## Os2ZrSi (space group Fm-3m), non-spin-polarized
r²SCAN+rVV10 results
incompressibility: 268 GPa

## ZrPtSi (space group Pnma), compare: mixture
DFT (PBEsol) results
V_PBEsol: 16.06 Å3/atom
PBEsol formation energy: -1.241 eV per atom
measured: volume = 16.17 Å³/atom (295 K, diffraction)

## MoTcF7 (space group Cmmm)
r²SCAN+U results
maximum local magnetic moment: 1.55 μB
magnetization: 0.00 T
magnetic energy difference ΔE = E_other − E_FM (lowest-energy other order): -93.9 meV per magnetic atom

## Sr2MnNbO6 (space group C2/m)
r2SCAN meta-GGA results
density ρ: 5.56 g/cc
decomposition energy (negative if stable): -21 meV per atom
cohesive energy: 6.00 eV per atom

## La2O2Br (space group I4/mmm)
r²SCAN+D3 results
volume per atom: 22 Å3/atom

## UTa4N5 (space group P63/mmc)
r2SCAN meta-GGA results
remark: the magnetic order is undecided
maximum local magnetic moment: 1.28 μB
magnetization: 0.20 T
modulus of the electron spin polarization P(E_F): 46 %
magnetic energy difference ΔE = E_other − E_FM (lowest-energy other order): 0.0 meV per magnetic atom

## CsH4F5 (space group Fdd2)
an optimally tuned hybrid (PBE-based) results
tuned short-range Hartree–Fock exchange fraction: 50.5 %
spread of the Wannier function used for tuning: 0.93 Å²

## ullmannite-type NiSbSe
DFT (PBE) results
shear modulus: 47 GPa
E: 121 GPa

## Sr2CoGaO5 (space group Pnma)
r²SCAN+U results
maximum local magnetic moment: 2.84 μB
magnetization: 0.00 T

## MgTe2O5 (space group Pbcn)
HSEsol results
net spin moment: 0.0 μB per atom

## Rb2LiRhBr6 (space group Pnnm)
r²SCAN+rVV10 results
ΔE_f: -1.4 eV per atom

## Pd2ZrGa (space group Fm-3m)
r2SCAN meta-GGA results
density ρ: 9.39 g/cc
N(E_F): 0.65 per eV per atom